## VAs [I41md]
r²SCAN+rVV10 results
calculated band gap: 0.00 eV
lab value: VAs (Pnma): band gap 0 eV (metallic, no gap)